Computed values

At the SevenNet-l3i5 (machine-learned potential) level, HfZr3S8 [Cmmm] (remark: doubtful: it relaxed to a cell whose proportions differ from the given one's by over 8%) shows a volume of 20.4 Å³/atom.

At the DFT-PBE level, niobium (Nb) shows a volume of 18.1 Å³/atom. Experimentally, it has a volume of 18.07 Å³/atom (diffraction).

According to PBE+D3, MgHgSeTe [R3m] has a volume of 30.2 Å³/atom.

According to PET-OMat-S (machine-learned potential), Ti [Fm-3m] has a volume of 17.2 Å³/atom. In the lab, Ti (P63/mmc) shows a volume of 17.66 Å³/atom (diffraction).

According to DFT (r2SCAN), L12 PdPt3 has a volume of 15.2 Å³/atom.

At the GFN1-xTB (tight binding) level, NbTi2MoS8 [P-6m2] (+1.6% axial strain in the [11-20] direction) shows a volume of 17.0 Å³/atom.

According to DFT-PBEsol, δ-molybdenum monocarbide (at p = 3 GPa) has a volume of 10.1 Å³/atom.

At the DFT-PBEsol level, Cu2AuIn [F-43m] (at p = 16 GPa) shows a volume of 13.9 Å³/atom.